First-principles data

LDA run on AlGaO3 [R-3], (0001) surface, slab thickness = 17.7 Å finished: conduction band minimum below the vacuum level = 3.30 eV
PBEsol run on ZnSe (zinc selenide), (110) surface, slab thickness = 10.0 Å finished: conduction band minimum below the vacuum level = 3.87 eV [experiment: electron affinity = 4.12 eV ((110) face, photoemission ionisation energy minus band gap)]
LDA run on ZrAsBr [P3m1], isolated sheet, 1-layer (remark: doubtful) finished: conduction band minimum below the vacuum level = 3.97 eV
LDA run on InAlN2 [I-42d], (110) surface, slab thickness = 6.6 Å finished: conduction band minimum below the vacuum level = 4.61 eV
PBEsol run on CdHgSTe [R3m], (11-20) surface, slab thickness = 6.6 Å finished: conduction band minimum below the vacuum level = 4.36 eV
PBE0@PBE run on Y2O3 (yttrium oxide) [R-3c], (0001) surface, slab thickness = 5.0 Å finished: conduction band minimum below the vacuum level = 0.76 eV [experiment: Y2O3 (Ia-3): electron affinity = 1.84 eV]
PBEsol run on alpha-gallium oxide, (0001) surface, slab thickness = 4.5 Å finished: conduction band minimum below the vacuum level = 3.73 eV [experiment: Ga2O3 (C2/m): electron affinity = 4 eV]
HSE06 run on r-boron nitride [R3m], isolated sheet, 4 layers thick (remark: doubtful) finished: conduction band minimum below the vacuum level = 0.91 eV [experiment: BN (cubic, F-43m): electron affinity = -0.3 eV]
PBE+D3 run on BiSbS3 [Cm], sheet, 2 layers (remark: doubtful) finished: conduction band minimum below the vacuum level = 4.95 eV
HSE06@PBE run on GaAl2P2As [P3m1], (11-20) surface, slab thickness = 3.9 Å finished: conduction band minimum below the vacuum level = 3.46 eV
HSE06@PBE run on Ga2TeSe [P3m1], isolated sheet, 1-layer (remark: doubtful) finished: conduction band minimum below the vacuum level = 3.90 eV
HSE06@PBE run on yellow thallium iodide, isolated sheet, 4 layers thick finished: conduction band minimum below the vacuum level = 2.81 eV [experiment: TlI (Cmcm): electron affinity = 3 eV]
LDA run on LiInO2 (lithium indium oxide) [R-3m], (11-20) surface, slab thickness = 9.5 Å finished: conduction band minimum below the vacuum level = 4.28 eV
PBE run on corundum (alumina), (0001) surface, slab thickness = 4.4 Å finished: conduction band minimum below the vacuum level = 2.22 eV [experiment: Al2O3 (phase not stated): electron affinity = 1.35 eV]
PBEsol run on NaLi2Sc3N3Cl3 [Cm], (010) surface, 5.0 Å film finished: conduction band minimum below the vacuum level = 2.79 eV
AM05 run on AlGaAs2 [Cm], (010) surface, slab thickness = 7.9 Å finished: conduction band minimum below the vacuum level = 3.57 eV
HSE06@PBE run on rosiaite-type calcium metaantimonate, (11-20) surface, slab thickness = 7.9 Å finished: conduction band minimum below the vacuum level = 5.08 eV
HSE06 run on BiSbTe3, sheet finished: conduction band minimum below the vacuum level = 4.44 eV
PBEsol run on InAlAsSb [R3m], (11-20) surface, 8.7 Å film finished: conduction band minimum below the vacuum level = 4.06 eV
PBE run on BiIn2SbTe6, isolated sheet (remark: doubtful) finished: conduction band minimum below the vacuum level = 5.07 eV
HSEsol run on WMoTe4 [Cm], isolated sheet, 3 layers thick (remark: doubtful) finished: conduction band minimum below the vacuum level = 3.77 eV
HSE06@PBE run on Re3Se4Cl [P-1], isolated sheet, 2 layers thick finished: conduction band minimum below the vacuum level = 4.92 eV
LDA run on ZnSiN2 (zinc silicon nitride) [R3m], (11-20) surface, slab thickness = 7.6 Å finished: conduction band minimum below the vacuum level = 4.51 eV
HSE06@PBE run on Zn2SeTe [R3m], (11-20) surface, slab thickness = 8.4 Å finished: conduction band minimum below the vacuum level = 3.53 eV